[r²SCAN] Zn2Sn2As3P (space group C2, #5): conduction-band effective mass = 0.04 m_0
[GGA-PBEsol] (001) IrSi surface (space group P213, #198), 4.7 Å thick film: E_vac − E_VBM = 4.88 eV
[GGA-PBE] L12 Pd3Fe (space group Pm-3m, #221): electronic DOS in a window of about ±0.4 eV centered on the Fermi energy = 1.029 states/eV per atom, electron spin polarization in an energy window around EF = -46.17 %, largest local magnetic moment (spin contribution) = 3.264 μB; vs experiment: ordered moment = 3 μB (for Fe, neutron diffraction)
[HSE] (10-10) h-MgO surface (space group P63/mmc, #194), 15.2 Å thick film: CBM depth below vacuum = 1.86 eV; vs experiment: MgO (Fm-3m): electron affinity = 0.85 eV
[GGA-PBE] (11-20) SrPbTe2 surface (space group R-3m, #166), 9.4 Å thick film: E_vac − E_VBM = 4.65 eV
[HSEsol] PtPdSe3S (space group P21): calculated band-gap energy = 1.03 eV
[GGA-PBE] ilmenite CdSnO3 (space group R-3), (0001) surface, 5.0 Å film: CBM depth below vacuum = 4.04 eV
[SevenNet-l3i5 (machine-learned potential)] (11-20) ZrVWC2 surface (space group R3m, #160), 6.2 Å thick film: γ_surf = 3.03 J m-2
[GGA-PBEsol] PbCdSeTe (space group R3m, #160): formation energy per atom = -0.39 eV atom⁻¹
[GGA-PBE] (110) B1 NaI surface, 4.5 Å thick film: CBM depth below vacuum = 2.30 eV; vs experiment: NaI (Fm-3m): electron affinity = 1.5 eV
[r²SCAN] beta-Ti3Au (space group Pm-3n): electronic DOS in a window of about ±0.4 eV centered on the Fermi energy = 1.004 states/eV per atom
[DFT-LDA] GeSe2 (space group I-42d), (110) surface, 15.0 Å film: E_vac − E_VBM = 6.31 eV
[GGA-PBE] beta-FeB (space group Pnma): electronic DOS in a window of about ±0.2 eV centered on the Fermi energy = 0.797 states/eV per atom, electron spin polarization in an energy window around EF = -69.97 %, largest local magnetic moment (spin contribution) = 1.258 μB; vs experiment: ordered moment = 1.1 μB (for Fe, 4 K, magnetisation)
[GGA-PBEsol] BaSrZn2O2S2 (space group Amm2, #38): formation energy per atom = -1.85 eV atom⁻¹
[RPBE+D3] (100) anti-ThCr2Si2-type La2BiO2 surface, 8.2 Å thick film: electronic DOS in a window of about ±0.2 eV centered on the Fermi energy = 0.314 states/eV per atom
[PBE+D3(BJ)] VSnS4 (space group C2/m), sheet, 2 layers (remark: doubtful: the cells may differ in a second way, such as a distortion that only some of them made, so their differences needn't come from the stated change): magnetization M = 0.13 μB/atom
[GGA-PBE] Ge3Si (space group P1, #1): a-axis lattice constant = 8.046 angstrom, lattice parameter b = 8.047 angstrom, lattice parameter c = 10.62 angstrom
[r²SCAN] Ti2Pt2GeSi (space group R3m, #160), neutral Ge antisite on the Ti site (site 1 of 2), supercell size: 24 atoms, reference: pure elements: E_f = 2.65 eV
[optB88-vdW] (101) SrNi2Ge2 surface (space group I4/mmm, #139), 11.5 Å thick film (remark: doubtful: it includes the strain energy of another functional's geometry): γ_surf = 1.12 J m-2
[LDA (VWN)] IrPt, (010)-oriented film, ca. 8 Å thick, outermost iridium exchanged for cobalt: magnetization M = 0.55 μB/atom
[PBE+D3] GaAl2Sb2As (space group Imm2), (100) surface, 4.3 Å film: CBM depth below vacuum = 3.44 eV
[rVV10] WSeTe (space group P63mc, #186), ultrathin sheet, 1-layer (remark: doubtful): CBM depth below vacuum = 3.41 eV
[PET-OMat-S (machine-learned potential)] (100) SrCu2Sb2 surface (space group P4/nmm, #129), 4.6 Å thick film: γ_surf = 0.49 J m-2
[PET-OMAD-S (machine-learned potential)] galena (PbS) (space group Fm-3m), (110) surface, 8.3 Å film: γ_surf = 0.35 J m-2
[GGA-PBEsol] TaMnGe4 (space group C2/m), (100) surface, 4.1 Å film (remark: doubtful: it includes the strain energy of another functional's geometry): γ_surf = 1.25 J m-2
[GGA-PBEsol] YSc2N3 (space group Immm), (001) surface, 19.5 Å film: work function φ = 3.61 eV
[GGA-PBEsol] ScTlSe2 (space group R-3m, #166): formation energy per atom = -1.24 eV atom⁻¹
[GGA-PBEsol] zinc-blende SnSi, B at the Sn position, 1 out of 16: substitutional energy = 0.64 eV
[PBE+D3(BJ)] tetragonal FeTe, ultrathin sheet, N = 2 layers: electronic DOS in a window of about ±0.2 eV centered on the Fermi energy = 0.599 states/eV per atom, electron spin polarization in an energy window around EF = 13.24 %, largest local magnetic moment (spin contribution) = 2.058 μB
[AM05] Ag3Na5O4 (space group I4/mmm), neutral Na vacancy (10-fold site), 24-atom cell: cell spin magnetic moment = 0.991 μB, largest local magnetic moment (spin contribution) = 0.210 μB
[PET-MAD-S 1.6+D3(BJ) (machine-learned potential)] SnPtS4 (space group P2/m, #10), ultrathin sheet, N = 2 layers: energy of cleavage = 0.39 J m-2
[DFT-LDA] In4GaP5 (space group Cm, #8), neutral Ga antisite on the P site (site 2 of 5), 30-site supercell (remark: doubtful): cell spin magnetic moment = 0.193 μB, largest local magnetic moment (spin contribution) = 0.052 μB